According to rev-vdW-DF2, KScTeSe [#1] has a volume per atom of 29 Å³/atom.

At the vdW-DF-cx level, MgIr<sub>3</sub> [#44] (biaxially strained by -1.5% in the (001) plane) shows a volume per atom of 14 Å³/atom.

According to rVV10, ordered In<sub>0.5</sub>Al<sub>0.5</sub>O [#8] (remark: without LO-TO splitting) has a top zone-centre optical mode of 840 cm⁻¹.

According to r2SCAN+rVV10, Fe3Ni3Sb2As [P-6] (remark: not the ground state) has a DOS within ~0.2 eV of E<sub>F</sub> of 0.633 states/eV per atom, a degree of spin polarisation around E<sub>F</sub> of -27.12 % and a max. atomic spin moment m<sub>s</sub> of 2.890 μ_B.

At the r²SCAN level, lithium hexafluorotantalate [#225] (remark: without LO-TO splitting) shows a top zone-centre optical mode of 714 cm⁻¹.

At the SevenNet-0 (machine-learned potential) level, V2Ni3Pd [Pmm2] shows an isotropic shear modulus μ (Hill approximation) of 53.09 GPa, an E<sub>Hill</sub> of 146.4 GPa, a Γ-point frequency of the computational cell's topmost phonon branch of 254.3 cm⁻¹, a Poisson's ratio (Voigt–Reuss–Hill average) of 0.379, an aggregate compressional wave velocity V<sub>P</sub> of 5.569 km/s and a v<sub>t</sub> (polycrystal) of 2.460 km/s.

According to GGA-PBEsol, InAl2GaN2Sb2 [Pm] has a volume per atom of 19 Å³/atom.

At the GGA-PBEsol level, Ti3Si5C8 [P3m1] (remark: without LO-TO splitting) shows a top zone-centre optical mode of 860 cm⁻¹.

According to MVS, Pb<sub>2</sub>ZnSe<sub>3</sub> [#9] has a m<sub>e</sub>* of 0.44 mₑ.

At the PET-OMAD-S+D3(BJ) (machine-learned potential) level, NaLiIn<sub>2</sub>Te<sub>4</sub> [#82] (remark: without LO-TO splitting) shows a top zone-centre optical mode of 320 cm⁻¹.

At the rVV10 level, TiTeSe<sub>4</sub> [#12] (fixed ZrTeSe<sub>4</sub> cell) (remark: without LO-TO splitting) shows a top zone-centre optical mode of 221 cm⁻¹.

At the HISS level, LuTa<sub>2</sub>Ru<sub>3</sub> [#123] shows a volume per atom of 16 Å³/atom.

According to HSE, Tl2BiOF5 [I4mm] has a minimum optical phonon frequency ω<sub>min</sub> at the Γ point (imaginary modes negative) of -44.67 cm⁻¹.

At the M05-2X level, CuAgCl<sub>2</sub> [#115] shows a theoretical E<sub>gap</sub> of 5.1 eV.

At the GGA-PBEsol level, Y<sub>2</sub>Sc<sub>2</sub>As<sub>3</sub>S [#65] shows a bulk modulus of 88 GPa.

According to r²SCAN, Ga3BP4 [P-4m2] (+2.25% biaxial strain in the (001) plane, other dimensions held) has a strain energy of 12.47 meV/atom and an average in-plane stress (tensile positive) of 4.712 GPa.

According to HSE, Sn<sub>6</sub>SiC [#156] (biaxially strained by -0.75% in the (0001) plane) has a theoretical E<sub>gap</sub> of 0.0 eV.

According to HISS, Fe<sub>2</sub>CoGe [#123] (biaxially strained by -0.5% in the (100) plane) has a DOS within ~0.2 eV of E<sub>F</sub> of 0.280 states/eV per atom, a degree of spin polarisation around E<sub>F</sub> of -20.22 %, a max. atomic spin moment m<sub>s</sub> of 3.271 μ_B, a strain energy of 0.286 meV/atom and an average in-plane stress (tensile positive) of -0.967 GPa.

At the GGA-PBEsol level, strontium indium sulfide [#97] shows a bulk modulus of 35 GPa.

According to r²SCAN, Ba<sub>2</sub>Cd<sub>2</sub>As<sub>2</sub>O [#139] (remark: without LO-TO splitting) has a top zone-centre optical mode of 316 cm⁻¹.

At the GGA-PBEsol level, Pt2Mo-type MoNi<sub>2</sub> ((001) plane strained biaxially by -4.5%, remaining dimensions unchanged) shows a DOS within ~0.2 eV of E<sub>F</sub> of 0.616 states/eV per atom, an average v<sub>F</sub> of 4.111 10⁵ m/s, a strain energy of 102.1 meV/atom and an average in-plane stress (tensile positive) of -34.14 GPa.

According to GGA-PBEsol, CZTS [#111] (biaxially strained by -2.4% in the (001) plane) (remark: without LO-TO splitting) has a top zone-centre optical mode of 333 cm⁻¹. Experiment gives unstrained Cu2ZnSnS4 (I-4) a highest zone-centre phonon of 352 cm⁻¹ (single crystal, polarised Raman scattering).

According to MACE-MPA-0 (machine-learned potential), YNbSe<sub>4</sub> [#15] has a bulk modulus of 48 GPa.

At the HSEsol level, lead metaniobate [#12] (remark: without LO-TO splitting) shows a top zone-centre optical mode of 866 cm⁻¹.

According to r²SCAN, In4GaP4Sb [Imm2] (remark: doubtful) has a m<sub>h</sub>* (harmonic average over directions) of 0.134 mₑ.

According to r²SCAN, LaIn4AgS8 [R3m] has a heat of formation of -1.0 eV/atom.

At the optB86b-vdW level, BaNbP<sub>2</sub>O<sub>8</sub> [#12] (remark: doubtful: a missing or small moment may come from starting with too little spin, or none) shows a DOS within ~0.4 eV of E<sub>F</sub> of 0.516 states/eV per atom.

According to PET-OMAD-S (machine-learned potential), gallium antimonide-I has a volume per atom of 29 Å³/atom.

At the HSE level, strontium carbide-II shows a theoretical E<sub>g</sub>^dir of 3.835 eV.

According to r²SCAN, copper indium diselenide [#115] (biaxially strained by +1.5% in the (001) plane) has an a-axis length of 4.188 angstrom, a cell parameter along the c axis of 5.662 angstrom, a D<sub>calc</sub> of 5.623 g/cm3, a nearest-neighbor distance averaged over all atoms of 2.483 angstrom, a shortest Se–neighbor distance in the first coordination shell of 2.435 angstrom and a distance from Se to its farthest first-shell neighbor of 2.628 angstrom. Experiment gives unstrained CuInSe2 (chalcopyrite, I-42d) a density of 5.77 g/cm³.

According to HISS, Be<sub>3</sub>Mn<sub>3</sub>Se<sub>4</sub>Te<sub>2</sub> [#156] (remark: not the ground state) has a max. atomic spin moment m<sub>s</sub> of 4.590 μ_B.

According to r²SCAN, In3Al2As5 [Imm2] has a D<sub>calc</sub> of 4.929 g/cm3, a nearest-neighbor distance averaged over all atoms of 2.513 angstrom, an a-axis length of 4.191 angstrom, a lattice constant b of 20.95 angstrom, a cell parameter along the c axis of 5.933 angstrom and an average As-site bond length (4 nearest neighbors) of 2.569 angstrom.